Calculated properties

Crystal & Symmetry & Case & Theory & Result & expt. \\
\hline
AlNZr$_{3}$ & Cmcm & (010) plane strained biaxially by +0.8% & r²SCAN+D3(BJ)-ATM & density of states within about 0.2 eV of the Fermi level 0.517 states/eV per atom & - \\
Na$_{2}$NiO$_{2}$ & Immm & (100) plane strained biaxially by -0.5% & MACE-MPA-0 (machine-learned potential) & energy relative to the unstrained cell 0.259 meV/atom; mean in-plane stress, positive in tension -0.627 GPa & - \\
RbBr (rubidium bromide) & R3m & - & r2SCAN & volume 41.5 Å³ per atom & RbBr (Fm-3m): volume 40.65 Å³/atom (diffraction) \\
NiPtW$_{2}$ & Pmmm & - & MACE-MPA-0 (machine-learned potential) & bulk modulus 305 GPa & - \\